At the PET-OMAD-S (machine-learned potential) level, a (100) slab of HfZrO4 (space group No. 119) (8.0 Å film) shows a surface energy per unit area of 1.03 J m-2.

At the DFT (PBE) level, Sc3CuS3Te2 (space group No. 189) shows a B0 of 41 GPa.

According to PW91, a (110) slab of B2 NiAl (8.1 Å film) has a N(E) within ~0.2 eV of EF of 0.493 states/eV per atom.

Experimentally, bulk GeO2 (hexagonal, quartz type, P3121) has a band gap of 6.6 eV. At the HSE06@PBE level, a (0001) slab of alpha-quartz GeO2 (7.7 Å film) shows a theoretical smallest direct gap of 4.269 eV.

As measured, WSSe (P3m1) has an optical gap of 1.89 eV (film, 1 layer, 4 K, reflectance contrast and photoluminescence). According to PBE+D3(BJ), an As dopant on a S site in WSSe (space group No. 164) (under +1.5% of biaxial strain in the (0001) plane (on the ordered crystal's own axes), 1 in 8) has a theoretical largest spacing between adjacent energy levels near the Fermi level of 0.424 eV and a theoretical gap between the highest occupied and lowest unoccupied levels of 0.000 eV.

According to DFT (PBEsol), a Bi dopant on a Sb site in costibite CoSbS (space group No. 31) (1 in 8) has a ΔE_sub of 0.61 eV.

According to DFT (PBE), a neutral B vacancy (site 2 of 5) in GaB5N5P (space group P3m1) (48-atom cell) has an average outward displacement of the defect's nearest neighbors of 0.174 Å and a displacement d_max of the most displaced host atom of 0.218 Å.

At the PBE+D3(BJ) level, I substituting for Br in RuIrBr6 (space group P-31m) (1 in 18) shows an a-axis lattice constant of 6.516 Å, a c lattice constant of 5.872 Å, an average distance from the dopant site to its 2 nearest neighbors of 2.648 Å and a change in average atomic volume of 1.388 %.

When bulk CdSnO3 (ilmenite, R-3) is measured, the band gap is 3.07 eV. According to PBE0@PBE, a (11-20) slab of ilmenite CdSnO3 (space group No. 148) (5.5 Å film) has a theoretical bandgap energy of 3.42 eV.

According to PBE+D3(BJ), a sheet of MnBi2Te4 (space group R-3m) (2 layers) has an electron effective mass of 0.65 m₀.

At the DFT (r2SCAN) level, a neutral Li interstitial in La5YO9 (space group No. 8) (30-atom cell) shows a net spin magnetization integrated over the cell of 1 μ_B and a largest atomic spin magnetic moment of 0.035 μ_B.

At the optB88-vdW level, a (101) slab of Co2B (space group No. 140) (4.8 Å film) shows a vacuum work function of 4.82 eV.

According to GFN1-xTB (tight binding), Al substituting for Si (site 9 of 9) in CSi3 (space group Pm) (1 in 18) has a N(E) within ~0.4 eV of EF of 0.133 states/eV per atom.

According to PW91, the (010) surface of TiNbGe2 (space group Cmmm) (7.0 Å film) (remark: doubtful: it includes the strain energy of another functional's geometry) has a surface energy per unit area of 1.02 J m-2.

According to r2SCAN+rVV10, a (110) film of GaAs (about 10 Å thick) has an IP of 5.22 eV.

According to DFT (PBEsol), the (001) surface of RhSi (space group P21/c) (7.7 Å film) has a vacuum work function of 4.90 eV.

According to r2SCAN+D3(BJ), a sheet of YCl3 (space group C2/m) (2 layers) has an avg. NN distance rNN of 2.641 Å, a thickness between the outermost atoms of 8.971 Å and an average interlayer distance d of 5.994 Å.

At the DFT (PBE) level, Ge5S2Te3 (space group Cm) shows a theoretical largest spacing between adjacent energy levels near the Fermi level of 0.477 eV and a theoretical gap between the highest occupied and lowest unoccupied levels of 0.477 eV.

According to vdW-DF-C09, an ultrathin sheet of InS (space group No. 194) (3 layers) has an IP of 5.94 eV.

In experiments on SnS2 (P-3m1), the ionisation energy is 6.44 eV (single crystal, 300 K, slight surface contamination, possible band bending, XPS). According to r2SCAN+rVV10, an ultrathin sheet of 4H-SnS2 (space group No. 186) (1 layer) has an IP of 7.07 eV.

According to hybrid DFT (HSE06), Al2SbP (space group P-4m2) has a theoretical bandgap energy of 1.28 eV.

According to DFT (PBEsol), an O dopant on a N site in NaLiAsPN4 (space group No. 82) (1 in 16) has a ΔE_sub of -1.71 eV.

When InGaO3 (β-Ga2O3 type, C2/m) is measured, the band gap is 3.3 eV (approximate). According to HSE06@PBE, InGaO3 (space group No. 148) has a theoretical bandgap energy of 3.35 eV.

According to DFT (PBEsol), a (110) slab of CsRbCl2 (space group No. 123) (10.1 Å film) has an EA of 1.18 eV.